[r²SCAN] orthorhombic CaMgGe [#62], (001) surface, outermost layer Ca, subsurface Ge: outer atoms move out from slab middle (Ca) = -0.04 Å
[r2SCAN with HSE06 band edges] α-bismuth tetratitanate, missing Ti atom, frac. coords [0.15, 0.26, 0.02], Wyckoff symbol 8f (remark: further charges may be stable): transition level above valence band (+2/+1) = 0.82 eV, transition level below conduction band (+2/+1) = 2.78 eV, transition level above valence band (+1/-4) = 1.18 eV, transition level below conduction band (+1/-4) = 2.41 eV
[r²SCAN] ZrNbO4 [C2/m], (100) surface, ending in O over Nb, O and O, from the bulk band edges: ionization potential = 4.21 eV
[r2SCAN+U] Sr2V0.25Ru0.75O4 [#139], random-alloy phase (remark: One of its two starts of the spins gave no result, and may have been far lower, so its energies are only upper limits): volume = 13.6 Å³ per atom
[HSE] HfO2 [Pca21], S migration by the vacancy mechanism, polar orthorhombic, on O's site, paired with a vacancy of O, charge +2: migration barrier (along [0 0 1]) = 1.61 eV, top of the highest hop in which the guest moves = 0.45 eV
[r2SCAN+rVV10 with HSE06 band edges] Al4Sb3As [P-43m], As on Al's site: zero phonon line (electron capture at charge +1) = 0.80 eV, relaxation energy (electron capture at charge +1) = 0.13 eV, mean phonon energy (electron capture at charge +1) = 26 meV, lower bound on the Huang Rhys factor (electron capture at charge +1) = 5.0, classical barrier to nonradiative capture (electron capture at charge +1) = 0.88 eV, emission peak if radiative (electron capture at charge +1) = 0.67 eV
[r²SCAN] trigonal Ba3SrNb2O9 [#164]: volume = 15.7 Å³ per atom [experimental value: Ba3SrNb2O9 (P63/mmc): volume = 16.33 Å³/atom (diffraction)]
[PBE0] β-gallium oxide [#12], S at the O position next to S at the O position: binding energy (positive if they attract) (S_O(0) + S_O(+2) → S_O–S_O(+2)) = 1.08 eV, binding energy (positive if they attract) (S_O(0) + S_O(0) → S_O–S_O(0)) = -0.04 eV
[HSE] C [Fd-3m], N on C's site next to S on C's site (remark: N_C–S_C(-1) has rearranged away from the named sites): transition level above valence band (+1/-1) = 4.19 eV, transition level below conduction band (+1/-1) = 1.11 eV
[r²SCAN] Ti2MnCoRh2Ga2 [P-4m2], (100) surface, ending in TiCoRhGa over TiMnRhGa: work function = 4.41 eV
[r2SCAN+rVV10 with HSE06 band edges] triclinic TaI2Cl3 [#2], H in an interstitial position: unpaired electrons (charge +1) = 0.00, unpaired electrons (charge 0) = 1, unpaired electrons (charge -1) = 0.00
[r²SCAN] orthorhombic MgCrO4 (magnesium chromate) [#63], (112) surface, outermost layer O, subsurface O: surface energy = 0.58 J/m²
[r²SCAN] cubic U4Tc7Ge6 [#229], (100) surface, outermost layer Ge, subsurface Tc5Ge4: work function = 4.71 eV
[r2SCAN with HSE06 band edges] monoclinic Rb2WO4 (rubidium tungstate) [#12], H in an interstitial position, growth conditions giving the lowest defect formation energy: formation energy with Fermi level at valence band top (charge +1) = -2.13 eV, formation energy with Fermi level at valence band top (charge 0) = 2.53 eV, formation energy with Fermi level at valence band top (charge -1) = 6.26 eV
[r²SCAN] layered LiRhO2, (10-14) surface, outermost layer LiRhO2, subsurface LiRhO2: outer atoms move out from slab middle (O) = -0.04 Å, outer atoms move out from slab middle (Rh) = 0.01 Å, outer atoms move out from slab middle (Li) = -0.05 Å
[r2SCAN+rVV10 with HSE06 band edges] ScOCl [Pmmn], O on Cl's site, in the growth that favours it most: formation energy with Fermi level in mid gap = 1.22 eV
[HSE] tetragonal copper(I) sulfide, Er at the Cu position (remark: further charges may be stable; 4f levels left out): transition level above valence band (+2/0) = 1.39 eV, transition level below conduction band (+2/0) = 0.35 eV
[HSE] monoclinic InGaZnO4 (IGZO) [#10], missing O atom next to a missing In atom, ordered alloy (remark: the host may rearrange around v_In–v_O(+2); a lower state of v_In–v_O(+2) may be missing): net spin moment (charge +2) = 1 μB
[HSE06 on a learned potential's paths] β-V2O5 [P21/m], O migration by the vacancy mechanism, charge: -2, path: the easiest: migration barrier = 0.95 eV
[HSE] 4H-silicon carbide [#186], S at the C position next to antisite C on the Si sublattice (remark: C_Si–S_C(+2) can rearrange into a lower defect; C_Si–S_C can rearrange into a lower defect): transition level above valence band (+2/+1) = 1.50 eV, transition level below conduction band (+2/+1) = 1.64 eV
[HSE] monoclinic HfZrO4 (HZO) [#4], Ce at the Zr position: emission width at 300 K (hole capture at charge -1) = 0.68 eV
[r²SCAN] Y3ScO6 [R-3]: energy above hull = 0.0 meV/atom, cohesive energy = 7.22 eV/atom, density = 4.80 g/cm³
[r²SCAN] cubic BaSr3O4 [#221], (210) surface, outermost layer SrO (out of BaSrO2), subsurface Sr2O2, from the bulk band edges: ionization potential = 3.53 eV
[r2SCAN with HSE06 band edges] tetragonal aluminum sulfide, P at the S position, 16h position, fractional coordinates 0, 0.02, 0.41, optimal growth conditions for forming this defect (remark: further charges may be stable): formation energy with Fermi level in mid gap = 1.02 eV
[r2SCAN+rVV10 with HSE06 band edges] C8H8O2 [P21/c], H vacancy, site 4e at 0.39 0.67 0.68, in equilibrium with the phases into which the crystal would decompose: formation energy with Fermi level in mid gap = 1.78 eV
[HSE] tetragonal Zn2SnO4 (zinc orthostannate) [#91], missing O atom, 8d: 0.01, 0.26, 0.76 (remark: further charges may be stable): emission width at 300 K (hole capture at charge +1) = 0.65 eV
[r²SCAN] orthorhombic NaCaAsO4 [#62], (010) surface, outermost layer half a layer of Na, subsurface O: filled surface states above valence top = 0.61 eV, tensile surface stress averaged over directions = 0.2 N/m
[r²SCAN] orthorhombic Sr2GdO4 [#55]: nearest neighbours (Gd–O) = 2.19 Å, nearest neighbours (Sr–O) = 2.48 Å
[r²SCAN] Cu3Au-type MnZn3, (110) surface, outermost layer half a layer of MnZn, subsurface 2 Zn: tensile surface stress averaged over directions = 1.7 N/m
[HSE] bixbyite indium oxide, Ga at the In position next to Ga at the In position: net spin moment (charge +1) = 1 μB, net spin moment (charge 0) = 0 μB
[r²SCAN] orthorhombic MgBeO2 [#33], (010) surface, outermost layer O, subsurface MgBe: empty surface states below conduction bottom = 0.63 eV, tensile surface stress averaged over directions = 0.2 N/m
[r²SCAN] tetragonal Ti2NbBi [#123], (100) surface, outermost layer half a layer of Ti, subsurface NbBi: outer atoms move out from slab middle (Ti) = -0.31 Å